First-principles data

Crystal  Space group  Case  Method  Remark  Volume [A^3/atom]  observed
Sr<sub>2</sub>HfSnO<sub>6</sub>  I4/m, no. 87  uniaxially strained by +2% along [110]  WC  -  13.6  -
TaCoNi<sub>2</sub>Al<sub>2</sub>  Amm2, no. 38  -  EAM (force field)  -  13.8  -
ErCoSi<sub>3</sub>  Cmmm, no. 65  -  DFT-PBE  -  16.1  -
In2S  Pn-3m  -  DFT-PBEsol  -  41.4  -
MgZrS<sub>3</sub>  P1, no. 1  -  DFT-PBEsol  doubtful: it relaxed to a cell whose proportions differ from the given one's by over 8%  21.3  -
Ba<sub>3</sub>ZrSn<sub>2</sub>O<sub>9</sub>  P4/mmm, no. 123  uniaxially strained by +1% along [001]  rigid-ion Morse (force field)  -  14.4  -
SnReS<sub>2</sub>Se<sub>2</sub>  P3m1, no. 156  -  PBE+D3(BJ)  -  20.7  -
potarite (PdHg)  P4/mmm  +3% biaxial strain in the (001) plane  PET-OMat-S (machine-learned potential)  -  18.3  unstrained PdHg (P4/mmm): volume = 16.95 Å³/atom (diffraction)